When ZrPt6Cu5 (space group Cmmm) is calculated with r²SCAN, the formation energy from the elements is -0.45 eV/atom.
We ran r²SCAN+U on Ca2FeSbO6 (space group I4/m) and found that its formation energy from the elements is -2.43 eV/atom.
We ran r²SCAN on YBi7Ti6O24 (space group #1) and found that its formation energy from the elements is -2.47 eV/atom.
When Fe4ZnC (space group #15) is calculated with r²SCAN, the formation energy from the elements is 0.11 eV/atom.
We ran r²SCAN+rVV10 on Cs2HgSiTe4 (space group #121) and found that its formation energy from the elements is -0.68 eV/atom.
We ran r²SCAN on K3Mg2US6 (space group C2/m) and found that its formation energy from the elements is -1.66 eV/atom.
When CuZn2Ga8 (space group #12) is calculated with r²SCAN, the formation energy from the elements is 0.06 eV/atom.
When CaMnRuAs2 (space group #119) is calculated with r²SCAN, the formation energy from the elements is -0.70 eV/atom.
We ran r²SCAN on Heusler Ba2HgSn and found that its formation energy from the elements is -0.75 eV/atom.
We ran r²SCAN on Mg8Au2Ga (space group #12) and found that its formation energy from the elements is -0.33 eV/atom.
When Mg2Ag7In2 (space group #44) is calculated with r²SCAN, the formation energy from the elements is -0.07 eV/atom.
We ran r²SCAN+rVV10 on C6H12N2S2 (space group #14) and found that its formation energy from the elements is -0.10 eV/atom.
We ran r²SCAN on Ag2Hg7P8Br6 (space group #12) and found that its formation energy from the elements is -0.32 eV/atom.
When Y4TeSe2S (space group P2/m) is calculated with r²SCAN, the formation energy from the elements is -1.93 eV/atom.
When Tb2OsB6 (space group #55) is calculated with r²SCAN, the formation energy from the elements is -0.71 eV/atom.
We ran r²SCAN on Sr2Au3AlGe4 (space group #115) and found that its formation energy from the elements is -0.51 eV/atom.
We ran r²SCAN on CdPtUO6 (space group #163) and found that its formation energy from the elements is -1.93 eV/atom.
When Ti2IrPd (space group #225) is calculated with r²SCAN, the formation energy from the elements is -0.72 eV/atom.
We ran r²SCAN on V4Rh4Pd5 (space group #87) and found that its formation energy from the elements is -0.27 eV/atom.
We ran r²SCAN on ZrTa2Ga (space group Cmcm) and found that its formation energy from the elements is -0.32 eV/atom.
When PuPd6Au (space group #123) is calculated with r²SCAN, the formation energy from the elements is -0.44 eV/atom.
We ran r²SCAN+U on BaLa3Cr3TiO12 (space group #13) and found that its formation energy from the elements is -3.24 eV/atom.
When Y3AgGa12 (space group P4/mmm) is calculated with r²SCAN, the formation energy from the elements is -0.36 eV/atom.
When TiNi3Pt4 (space group #139) is calculated with r²SCAN, the formation energy from the elements is -0.47 eV/atom.
We ran r²SCAN on La10S19 (space group #86) and found that its formation energy from the elements is -2.21 eV/atom.
We ran r²SCAN on Nb3Ni4As4 (space group #6) and found that its formation energy from the elements is -0.55 eV/atom.
When sodium yttrium fluoride (space group #123) is calculated with r²SCAN, the formation energy from the elements is -3.99 eV/atom. As measured, NaYF4 (alloy, P-6) has a formation enthalpy of -2311 kJ/mol, or -3.992 eV/atom (298 K, oxide melt solution calorimetry).
We ran r²SCAN on HfCo3P2 (space group C2/m) and found that its formation energy from the elements is -0.80 eV/atom.
When Tc2Ru5Ir (space group Amm2) is calculated with r²SCAN, the formation energy from the elements is -0.13 eV/atom.
We ran r²SCAN on La3Ir2Ge4 (space group #12) and found that its formation energy from the elements is -0.92 eV/atom.
We ran r²SCAN on Ir3Si2 (space group #164) and found that its formation energy from the elements is -0.68 eV/atom.
When Hf3IrCu2Al3 (space group #189) is calculated with r²SCAN, the formation energy from the elements is -0.64 eV/atom.